{"formula": "MgCdGe2O4", "sg": "P4mm", "xc": "DFT-LDA", "calculated min. direct gap [eV]": 0.914}
{"formula": "PbHgS2", "sg": "P3m1", "xc": "GGA-PBEsol", "calculated min. direct gap [eV]": 0.832}
{"formula": "HfSi2N4", "sg": "Pm", "case": "P = 10 GPa", "xc": "GGA-PBEsol", "calculated min. direct gap [eV]": 2.322}
{"formula": "Li2AgBr3", "sg": "C2/m", "xc": "GGA-PBEsol", "calculated min. direct gap [eV]": 2.647}
{"formula": "ScPb2NbO6", "sg": "Pmm2", "case": "-4.5% biaxial strain in the (010) plane", "xc": "B3LYP", "calculated min. direct gap [eV]": 4.004, "measured": "unstrained ScPb2NbO6 (alloy, Pm-3m): band gap = 3.2 eV (optical absorption edge)"}
{"formula": "ScAlIn2O6", "sg": "R3", "case": "-3% [0001] uniaxial strain", "xc": "PBEsol0", "calculated min. direct gap [eV]": 4.858}
{"formula": "Y3InN4", "sg": "I4/mmm", "xc": "r²SCAN", "calculated min. direct gap [eV]": 1.336}
{"formula": "TiGeO4", "sg": "P-421m", "case": "-2.25% biaxial strain in the (001) plane", "xc": "PBE0", "calculated min. direct gap [eV]": 3.966}
{"formula": "BaSrHf2O6", "sg": "Fm-3m", "xc": "GGA-PBEsol", "calculated min. direct gap [eV]": 3.590}
{"formula": "CdAs2", "sg": "I4122", "xc": "HSE06@PBE", "calculated min. direct gap [eV]": 1.443}
{"formula": "ScInGa2O6", "sg": "R3", "case": "under biaxial strain of -0.75% in the (0001) plane", "xc": "DFT-LDA", "calculated min. direct gap [eV]": 2.919}
{"formula": "Cu2Se", "sg": "Pn-3m", "xc": "revPBE", "calculated min. direct gap [eV]": 1.742, "measured": "Cu2Se (fluorite, Fm-3m): band gap = 1.2 eV (300 K, direct, uncertain)"}